Simulation summary

compound & symmetry & case & method & result & experiment \\
\hline
Cd1 Ti5 & P$\bar{6}$m2, no. 187 & under 10 GPa & r²SCAN & softest optical mode frequency at q = 0 (negative if unstable) 50.65 cm⁻¹ & - \\
Al1 Bi3 O1 & Pm$\bar{3}$m, no. 221 & - & r²SCAN & volume 24.1 Å3/atom & - \\
Co1 F6 Na1 & R$\bar{3}$, no. 148 & in the NaIrF$_6$ lattice & LDA+U & net magnetization 0.45 μB per atom & - \\
O6 Ti2 Zr1 & Cm, no. 8 & - & r²SCAN+D3(BJ) & softest optical mode frequency at q = 0 (negative if unstable) 105.7 cm⁻¹; average electronic part of the relative permittivity 5.393; isotropically averaged refractive index n(λ → ∞) 2.322 & - \\
TiHfCN & Pmm2 & - & TM & density of states within about 0.2 eV of the Fermi energy 0.684 states/eV per atom; average v$_F$ 2.620 10⁵ m/s & - \\
Al2 As1 Ga3 Sb4 & Imm2, no. 44 & - & PET-OMat-S (machine-learned potential) & θ$_D$^el 269.6 K & - \\
Cs1 I3 Rb2 & P$\bar{3}$m1, no. 164 & - & GGA-PBEsol & θ$_D$^el 103.6 K & - \\
WO3 & Pbcn & - & SevenNet-0 (machine-learned potential) & volume 14.4 Å3/atom & WO3 (P21/c): volume 13.22 Å³/atom (diffraction) \\